First-principles data

- Li8 Ni1 (I4/mmm): PET-OMat-S (machine-learned potential) volume per atom 16.8 Å^3/atom
- BaSi7P10 (P1): PET-OMat-S (machine-learned potential) volume per atom 20.8 Å^3/atom
- HgSnBi2 (Pmmn): PBEsol theoretical E_g 0.00 eV
- Y2Zr2S7 (C2/m): optPBE-vdW (remark: doubtful: it includes the strain energy of another functional's geometry) formation energy -1.85 eV/atom
- Ag3 Bi1 O4 (P-43m): r2SCAN density of states within about 0.2 eV of the Fermi energy 0.444 states/eV per atom
- Cu1 Ga2 Ni1 Pd4 (P4/mmm): PBEsol theoretical E_g 0.00 eV
- Al1 Ga1 Mn2 Ni2 Ti2 (P-4m2): PBEsol ρ 7.126 g/cc, nearest-neighbor distance averaged over all atoms 2.510 angstrom, a-axis length 4.104 angstrom, length of lattice vector c 5.806 angstrom, average distance from the Ni site to its 8 nearest neighbors 2.514 angstrom
- defect chalcopyrite mercury gallium sulfide: r2SCAN a-axis length 5.586 angstrom, length of lattice vector c 10.26 angstrom, ρ 4.857 g/cc, nearest-neighbor distance averaged over all atoms 2.327 angstrom; vs experiment: a = 5.507, c = 10.23 Å (defect chalcopyrite, 298 K), density = 4.95 g/cm³ (chalcopyrite type)
- Lu3AlTe6 (R-3): HSE06 theoretical minimum direct band gap 1.724 eV
- Cs2CeCl6 (Fm-3m): PBEsol+SOC (remark: doubtful) harmonic average of the effective mass of holes over crystal directions 2.204 m_e
- Al5 Zn1 (Pmma): PET-OMat-S (machine-learned potential) formation energy 0.04 eV/atom
- lutetium monotelluride (P-6m2), using the HfTe cell parameters: PBEsol+SOC density of states within about 0.2 eV of the Fermi energy 0.914 states/eV per atom, average electron speed at the Fermi level 3.936 10⁵ m/s
- cubic Laves phase YCo2 (Fd-3m): optPBE-vdW (remark: doubtful: the cell isn't fully relaxed) density of states within about 0.2 eV of the Fermi energy 1.256 states/eV per atom, spin polarization ratio near the Fermi energy -41.99 %, maximum site-projected spin moment 0.997 Bohr magnetons
- Cd1 Mg1 Se6 Zn4 (P3m1): PBEsol formation energy -0.72 eV/atom
- Mo2Ag2NiAl3 (P4mm): EAM (force field) elastic modulus C44 45.34 GPa, Voigt-Reuss-Hill Poisson ratio ν_VRH 0.349, aggregate compressional wave velocity V_P 4.470 km s⁻¹, polycrystalline shear wave velocity 2.154 km s⁻¹, Debye temperature from elastic constants 283.9 K
- Cs1 Pd1 Rb1 Se2 (C2/m), C2/m atomic arrangement with 36% mixed pairs: PBEsol volume per atom 29.9 Å^3/atom
- Ag2 Ca1 Cu1 F8 (I-4): r2SCAN formation energy -2.08 eV/atom
- Hg1 K2 Si1 Te4 (I-42m): SOGGA volume per atom 31.3 Å^3/atom
- Al1 Ga1 Sb5 Tl3 (Imm2): PET-OMat-S (machine-learned potential) volume per atom 35.3 Å^3/atom
- Pb2 Sb4 Si1 Sn1 (I-4), at a pressure of 3 GPa: r2SCAN volume per atom 26.9 Å^3/atom
- Ag1 Ca1 Cl1 Te1 (R-3m): rev-vdW-DF2 volume per atom 26.3 Å^3/atom
- Bi1 O4 Sc1 (Cmmm), biaxially strained by +0.5% in the (010) plane: MACE-MPA-0 (machine-learned potential) volume per atom 13.6 Å^3/atom
- Al1 N2 Nb3 (P6_3/mmc): HISS density of states within about 0.4 eV of the Fermi energy 0.460 states/eV per atom
- NiAs-type scandium monotelluride: PBEsol (remark: doubtful) average electron speed at the Fermi level 3.140 10⁵ m/s
- Ca1 Mg1 Sb1 (I4/mmm): WC density of states within about 0.2 eV of the Fermi energy 0.251 states/eV per atom
- Fe1 La1 Si1 (P4/nmm), biaxially strained by +1.5% in the (100) plane: PBEsol theoretical E_g 0.00 eV
- Fe1 K2 O6 Se2 (R-3m): r2SCAN maximum site-projected spin moment 3.589 Bohr magnetons
- Re1 Ta4 (I4/m): PBEsol volume per atom 17.0 Å^3/atom
- orthorhombic germanium(II) sulfide (Pnma), [100], [010] shear strain component = +5.4%: vdW-DF2 harmonic average of the effective mass of holes over crystal directions 3.567 m_e, elastic strain energy 1.433 meV per atom, shear stress component 0.332 GPa; vs experiment: unstrained GeS (orthorhombic layered, Pnma): hole mass = 2.44 m_e (along c, 77 K, ARPES)
- Zr2S2SeTe (P21/m): PBEsol power reflection coefficient at 589 nm 43.87 %, index of refraction at 589 nm 2.574, optical constant k at λ = 589 nm 2.360, index of refraction at 193 nm 1.599, optical constant k at λ = 193 nm 1.847
- C2H6Zn (P21/c), at 4 GPa: HSE06+D3 a-axis length 3.592 angstrom, unit-cell edge length b 6.463 angstrom, length of lattice vector c 6.827 angstrom, ρ 2.275 g/cc, nearest-neighbor distance averaged over all atoms 1.183 angstrom, shortest C nearest-neighbour distance 1.088 angstrom; vs experiment: C2H6Zn (P21/c): a = 7.457 Å (single crystal, 150 K, single-crystal X-ray diffraction, on the paper's own axes)
- Nb1 S8 Sn1 Zr2 (P2/m): optB88-vdW density of states within about 0.4 eV of the Fermi energy 0.287 states/eV per atom